Simulation summary

Formula, Space group, System, Functional, Result, measured
RuMo3C2N2, P-3m1, -, DFT (PBEsol), D_calc 9.306 g/cm³; average nearest-neighbor distance 2.144 Å; cell length a 2.857 Å; unit-cell parameter c 11.13 Å; average distance from the Ru site to its 6 nearest neighbors 2.167 Å, -
dihafnium sulfide, P63/mmc, +2.4% biaxial strain parallel to (10-10), HSE06 hybrid DFT, V/N 20.0 A^3/atom, -
BaCa3S4, Cmmm, -, r2SCAN meta-GGA, V/N 25.6 A^3/atom, -
NbPdZn2, P4/mmm, -, HSE06 hybrid DFT, E_form -0.35 eV atom⁻¹, -
quartz-type germanium dioxide, -, -3% biaxial strain parallel to (0001), r2SCAN meta-GGA, cell length a 4.839 Å; unit-cell parameter c 5.754 Å; D_calc 4.468 g/cm³; average nearest-neighbor distance 1.741 Å; min. O–1NN distance 1.741 Å; longest O bond length in the first coordination shell 1.749 Å, "unstrained GeO2 (P3121): a = 4.989, c = 5.653 Å (298 K, diffraction); unstrained GeO2 (α-quartz type, P3121): density 4.228 g/cm³ (298 K)"
Zr2CuB2, Cmmm, -, PET-OMAD-S (machine-learned potential), E_form -0.68 eV atom⁻¹, -
Y4Te3S4, C2/m, +2.4% shear strain between [100] and [010], PET-MAD-S 1.6 (machine-learned potential), strain energy 1.180 meV atom⁻¹; shearing stress (τ) 0.560 GPa, -
Ti2AgAl8, P4/mmm, -, WC, E_form -0.22 eV atom⁻¹, -